Computed values

| Compound | Symmetry | Case | Method | Result | lab value |
|---|---|---|---|---|---|
| cubic CoCu₃Al₄ | Im3̄m | - | DFT (r2SCAN) | volume 12.4 Å³/atom | - |
| orthorhombic CaGaP | Pnma | - | DFT (r2SCAN) | bulk modulus 58 GPa | - |
| LaTiGe3 | P63/mmc | (10-12) surface | DFT (r2SCAN) | work function 3.91 eV | - |
| B2 TiCo | Pm-3m | - | DFT (r2SCAN) | shear modulus 90 GPa; Young's modulus 227 GPa | shear modulus 54 GPa, Young's modulus 143 GPa |
| Pd8Al | I4/mmm | - | DFT (r2SCAN) | mean energy of a set of vacancies 1.15 eV | - |
| Mg3TeO6 | R-3 | - | DFT (r2SCAN) | bulk modulus 139 GPa | - |
| orthorhombic Bi₂WO₆ | Aea2 | - | r²SCAN+rVV10 | computed band gap 2.35 eV | - |
| Tl2Cu2ZrTe4 | C222 | (010) surface | r²SCAN+rVV10 | surface energy 0.29 J/m2 | - |
| hexagonal Ca₂Ni₁₂Si₇ | P6̄ | - | RPBE | adsorption energy of H by RPBE -0.38 eV; adsorption energy of CH3 by RPBE 0.28 eV; adsorption energy of H less that of CH3 by RPBE -0.66 eV | - |
| monoclinic Ge₃TeSe₂ | Cm | - | r²SCAN+D4 | net moment 0.00 μB/atom | - |
| monoclinic AgNbO₃ | C2/m | - | a fit to the RPA's screening (on r²SCAN's bands) | inverse range of the screening 1.36 Å⁻¹ | - |
| orthorhombic ScAsO₃ | Pnma | - | DFT (r2SCAN) | computed band gap 2.30 eV | - |
| monoclinic CaPd₃As₂ | C2/m | - | DFT (r2SCAN) | energy of formation -0.78 eV/atom | - |
| Sr3Al2N4 | Pnna | - | DFT (r2SCAN) | density 4.39 g/cm³; energy above competing phases -31 meV/atom; cohesive energy 4.74 eV/atom | Sr3Al2N4 (orthorhombic): density 4.38 g/cm³ (single crystal, calculated from lattice parameters) |
| Tl2S | R3 | - | r²SCAN+rVV10 | density 8.46 g/cm³; energy above competing phases -85 meV/atom; cohesive energy 3.01 eV/atom | density 8.39 g/cm³ (carlinite); Tl2S (R-3): cohesive energy 2.52 eV per atom (heats of formation) |
| trigonal MnSb₂O₆ | P321 | neutral V_O | r²SCAN+U | change of the net moment by a vacancy 0.00 μB | - |